Computed values

orthorhombic FeNiPt4 (space group Cmmm, #65) | r²SCAN (remark: metallic, and in good metals electrons carry most of the heat) | Wiedemann–Franz estimate of the electron thermal conductivity in PBEsol at room temperature 160 W/(m·K) | Pugh's ratio B/G 2.50 | P-wave velocity VP 4.60 km s⁻¹ | transverse sound velocity 2.35 km s⁻¹ | mean sound velocity vm 2.63 km s⁻¹ | θD 324 K | amorphous limit of the lattice thermal conductivity 0.89 W/(m·K)
monoclinic LaAg3Ga (space group Cm, #8) | r²SCAN (remark: metallic, and in good metals electrons carry most of the heat) | Wiedemann–Franz estimate of the electron thermal conductivity in PBEsol at room temperature 15 W/(m·K) | Pugh's ratio B/G 4.82 | P-wave velocity VP 3.33 km s⁻¹ | transverse sound velocity 1.34 km s⁻¹ | mean sound velocity vm 1.52 km s⁻¹ | θD 163 K | amorphous limit of the lattice thermal conductivity 0.43 W/(m·K)
kotulskite (PdTe) (space group P63/mmc) | r²SCAN (remark: metallic, and in good metals electrons carry most of the heat) | electronic heat conductivity λe at room temperature by the Wiedemann–Franz–Lorenz law 26 W/(m·K) | Pugh's ratio B/G 5.49 | P-wave velocity VP 3.82 km s⁻¹ | transverse sound velocity 1.46 km s⁻¹ | mean sound velocity vm 1.66 km s⁻¹ | θD 177 K | amorphous limit of the lattice thermal conductivity 0.48 W/(m·K); vs observed: Debye temperature 213 K (NiAs-type hexagonal, single crystal, calorimetric, low-temperature specific heat)
tetragonal NbRhPtCu (space group I-4m2, #119) | r²SCAN (remark: metallic, and in good metals electrons carry most of the heat) | electronic heat conductivity λe at room temperature by the Wiedemann–Franz–Lorenz law 74 W/(m·K) | Pugh's ratio B/G 2.57 | P-wave velocity VP 5.33 km s⁻¹ | transverse sound velocity 2.70 km s⁻¹ | mean sound velocity vm 3.02 km s⁻¹ | θD 369 K | amorphous limit of the lattice thermal conductivity 1.0 W/(m·K)
tetragonal MoRh6Ga (space group P4/mmm, #123) | r²SCAN (remark: metallic, and in good metals electrons carry most of the heat) | electronic heat conductivity λe at room temperature by the Wiedemann–Franz–Lorenz law 49 W/(m·K) | Pugh's ratio B/G 1.94 | P-wave velocity VP 6.19 km s⁻¹ | transverse sound velocity 3.42 km s⁻¹ | mean sound velocity vm 3.81 km s⁻¹ | θD 472 K | amorphous limit of the lattice thermal conductivity 1.3 W/(m·K)
tetragonal LiNi2P2 (space group I4/mmm, #139) | r²SCAN (remark: metallic, and in good metals electrons carry most of the heat) | electronic heat conductivity λe at room temperature by the Wiedemann–Franz–Lorenz law 35 W/(m·K) | Pugh's ratio B/G 2.73 | P-wave velocity VP 6.35 km s⁻¹ | transverse sound velocity 3.15 km s⁻¹ | mean sound velocity vm 3.53 km s⁻¹ | θD 451 K | amorphous limit of the lattice thermal conductivity 1.3 W/(m·K)
LaAg2 (space group Imma) | r²SCAN (remark: metallic, and in good metals electrons carry most of the heat) | electronic heat conductivity λe at room temperature by the Wiedemann–Franz–Lorenz law 16 W/(m·K) | Pugh's ratio B/G 4.16 | P-wave velocity VP 3.18 km s⁻¹ | transverse sound velocity 1.36 km s⁻¹ | mean sound velocity vm 1.53 km s⁻¹ | θD 157 K | amorphous limit of the lattice thermal conductivity 0.39 W/(m·K)
orthorhombic LaIr2B2 (space group Fddd, #70) | r²SCAN (remark: metallic, and in good metals electrons carry most of the heat) | electronic heat conductivity λe at room temperature by the Wiedemann–Franz–Lorenz law 15 W/(m·K) | Pugh's ratio B/G 3.29 | P-wave velocity VP 4.84 km s⁻¹ | transverse sound velocity 2.25 km s⁻¹ | mean sound velocity vm 2.53 km s⁻¹ | θD 304 K | amorphous limit of the lattice thermal conductivity 0.84 W/(m·K); vs observed: Debye temperature 274 K (ceramic, calorimetric, specific heat)